PET-OMat-S (machine-learned potential) predicts that Li3NdBi2 (P-3m1) has a volume per atom of 24 A^3/atom. In the lab, Li3NdBi2 (P-3m1) shows a volume of 23.26 Å³/atom (200 K, diffraction).